When Cs5CuSbAs (R3m, #160) is calculated with PET-OMat-S (machine-learned potential), the V/N is 43 A^3/atom. We ran PBEsol on Ba2LaRuO6 (R-3, #148) (-1% [0001] uniaxial strain) (remark: not the ground state) and found that its largest single-site spin moment (m_max) is 1.663 Bohr magnetons, its strain energy Es is 0.522 meV/atom and its uniaxial stress σ (positive in tension) is -1.113 GPa. Measurements on unstrained Ba2LaRuO6 (P-1) find an ordered moment of 1.96 μB (powder, for Ru, neutron diffraction). We ran HSE06 on K2InF5 (P4/mmm) (remark: doubtful) and found that its hole eff. mass (directional harmonic avg.) is 4.051 m0. We ran HSE06 on YPdAs (P-6m2, #187) and found that its calculated band gap is 0.0 eV. When Cs2SeI4 (I4/mmm, #139) (biaxial ε∥ = +3%, (001) plane) is calculated with TM, the V/N is 52 A^3/atom. We ran r2SCAN on CuAu3Sb8 (C2/m, #12) and found that its formation enthalpy is 0.0 eV atom⁻¹. When Ta6CN5 (R32) is calculated with HSE06, the N(E) within ~0.4 eV of EF is 0.282 states/eV per atom. We ran r2SCAN on AgBS2 (I-42d, #122) and found that its mass per unit volume is 4.703 g/cm^3, its mean nearest-neighbour (NN) spacing is 2.101 Å, its lattice constant a is 5.498 Å, its unit-cell parameter c is 8.542 Å and its mean interatomic distance between silver and its 4 nearest neighbouring atoms is 2.553 Å.